Simulation summary

We ran MACE-MPA-0 (machine-learned potential) on In2CaSe4 (I-42m, no. 121) and found that its K0 is 24 GPa.
We ran DFT-PBEsol on Al12WNbTa2 (Pmmm, no. 47) and found that its K0 is 141 GPa.
When Cd3SSeTe (P3m1, no. 156) is calculated with Stillinger-Weber (force field), the K0 is 50 GPa.
We ran DFT-PBEsol on NaCl-type SnS and found that its K0 is 62 GPa. In experiments on SnS (Pnma), the bulk modulus is 38.68 GPa (polycrystal, 97% dense, ultrasonic speeds).
We ran DFT-PBEsol on Cu2BaS2 (I4/mmm, no. 139) and found that its K0 is 78 GPa.
We ran MACE-MPA-0 (machine-learned potential) on δ-SnAu (P6_3/mmc, no. 194) and found that its K0 is 73 GPa.
We ran SevenNet-0 (machine-learned potential) on Bi4MnHfCa2 (P-4m2, no. 115) and found that its K0 is 43 GPa.
When GaCuS2 (Ama2, no. 40) is calculated with SevenNet-0+D3(BJ) (machine-learned potential), the K0 is 73 GPa. In experiments on GaCuS2 (gallite, I-42d), the bulk modulus is 96 GPa (isothermal, static compression).
When CuGaO2 (R3m) is calculated with SevenNet-0 (machine-learned potential), the K0 is 106 GPa. Measurements on CuGaO2 (delafossite, R-3m) find a bulk modulus of 202 GPa (powder).
When AlAs is calculated with PET-MAD-S 1.6 (machine-learned potential), the K0 is 68 GPa. In experiments on AlAs (F-43m), the bulk modulus is 77 GPa (zincblende).
When Pt2CoFe3 (P3m1, no. 156) is calculated with EAM (force field), the K0 is 173 GPa.
We ran rSCAN on rock-salt PbTe (Fm-3m) and found that its K0 is 42 GPa. As measured, PbTe (Fm-3m) has a bulk modulus of 39.76 GPa (NaCl-type, 298 K, adiabatic).
When MoTa2HfC4 (Pmm2, no. 25) is calculated with PET-OMAD-S (machine-learned potential), the K0 is 288 GPa.
When ordered Sc0.75In0.25N (Pm-3m, no. 221) is calculated with DFT (LDA), the K0 is 218 GPa.
When ScSbSe2Te (R3m, no. 160) is calculated with PBE+D3(BJ), the K0 is 43 GPa.
We ran DFT-PBEsol on ordered Hg0.5Zn0.5Te (R3m, no. 160) and found that its K0 is 45 GPa.
When ordered Ta0.5Nb0.5C (P4/mmm, no. 123) is calculated with AM05, the K0 is 338 GPa.
When HfNb3C2N2 (P-6m2) is calculated with MACE-MPA-0 (machine-learned potential), the K0 is 300 GPa.
When In2YAlN4 (I-42m) is calculated with PET-MAD-S 1.6 (machine-learned potential), the K0 is 141 GPa.
We ran DFT-PBEsol on rock-salt HfN (Fm-3m, no. 225) and found that its K0 is 294 GPa. When it is measured, the bulk modulus is 260 GPa.
When Sr2F3Cl (R3m, no. 160) is calculated with DFT-PBEsol, the K0 is 44 GPa.
We ran DFT-PBEsol on TaScBa2O6 (P4/mmm, no. 123) (67% unlike-species pairs, P4/mmm ordering) and found that its K0 is 159 GPa.
When AgKCl2 (P-3m1, no. 164) is calculated with PW91, the K0 is 29 GPa.
We ran DFT-PBEsol on BAl2P2As (Imm2, no. 44) and found that its K0 is 98 GPa.
We ran PET-OMat-S (machine-learned potential) on Rh4ScY3 (Im-3m, no. 229) and found that its K0 is 112 GPa.
When cubic perovskite BiKO3 (Pm-3m, no. 221) (at 2 GPa) is calculated with MACE-MPA-0 (machine-learned potential), the K0 is 84 GPa.
We ran SevenNet-0 (machine-learned potential) on TaVCN (P3m1, no. 156) and found that its K0 is 287 GPa.
When AgLiO (P4/mmm, no. 123) is calculated with MACE-MPA-0 (machine-learned potential), the K0 is 78 GPa.
We ran MACE-MPA-0 (machine-learned potential) on Sn2Cu5Ag (Pm, no. 6) and found that its K0 is 96 GPa.
We ran PET-OMAD-S (machine-learned potential) on CuAu-I-type GaAs0.5Sb0.5 and found that its K0 is 54 GPa.
When SnSSe (P3m1) (on the lattice of ZrSSe) is calculated with rev-vdW-DF2, the K0 is 44 GPa.
When In2CuGeO6 (P-6m2, no. 187) is calculated with MACE-MPA-0 (machine-learned potential), the K0 is 147 GPa.